ordered In0.75Al0.25P0.25As0.75 (No. 160), -3% uniaxial strain along [1-100] | MACE-MPA-0 (machine-learned potential) (remark: without LO-TO splitting) | highest Γ-point phonon frequency: 334 cm^-1
PbZn3Se3Te (No. 25) | DFT (PBEsol) (remark: without LO-TO splitting) | highest Γ-point phonon frequency: 210 cm^-1
KAu2SbSe4 (I-42m) | rev-vdW-DF2 (remark: without LO-TO splitting) | highest Γ-point phonon frequency: 172 cm^-1
InAl2NP2 (No. 119), +1.5% shear strain between [100] and [001] | r2SCAN meta-GGA (remark: without LO-TO splitting) | highest Γ-point phonon frequency: 497 cm^-1
TiVN (No. 123) | DFT (PBEsol) (remark: without LO-TO splitting) | highest Γ-point phonon frequency: 661 cm^-1
W2N (P63/mmc), +3% biaxial strain in the (10-10) plane | HSE06 hybrid DFT (remark: without LO-TO splitting) | highest Γ-point phonon frequency: 549 cm^-1
rock-salt TiN (Fm-3m), -2% biaxial strain in the (111) plane | DFT-LDA (remark: without LO-TO splitting) | highest Γ-point phonon frequency: 584 cm^-1
Ba2ScAgO4 (No. 123) | MACE-MPA-0 (machine-learned potential) (remark: without LO-TO splitting) | highest Γ-point phonon frequency: 545 cm^-1
CuHg2AlS4 (No. 121) | PET-OMat-S+D3(BJ) (machine-learned potential) (remark: without LO-TO splitting) | highest Γ-point phonon frequency: 419 cm^-1
Hf3Si2 (No. 127) | MACE-MPA-0 (machine-learned potential) (remark: without LO-TO splitting) | highest Γ-point phonon frequency: 338 cm^-1
cubic Hf3N4 (No. 220), +1.5% uniaxial strain along [110] | r2SCAN meta-GGA (remark: without LO-TO splitting) | highest Γ-point phonon frequency: 701 cm^-1
Zn2GeO4 (No. 74) | rigid-ion Morse (force field) (remark: without LO-TO splitting) | highest Γ-point phonon frequency: 866 cm^-1 [lab value: Zn2GeO4 (R-3): highest zone-centre phonon 802 cm⁻¹ (micro-Raman)]
TiIrCoAl (No. 216), at 16 GPa | r2SCAN meta-GGA (remark: without LO-TO splitting) | highest Γ-point phonon frequency: 368 cm^-1
CdIn2SiO6 (R-3) | DFT (PBEsol) (remark: without LO-TO splitting) | highest Γ-point phonon frequency: 712 cm^-1
ordered Hg0.25Zn0.75S (No. 215) | Stillinger-Weber (force field) (remark: without LO-TO splitting) | highest Γ-point phonon frequency: 461 cm^-1
stannite-type Cu2HgSnS4, -2% uniaxial strain along [110] | PET-OMat-S (machine-learned potential) (remark: without LO-TO splitting) | highest Γ-point phonon frequency: 323 cm^-1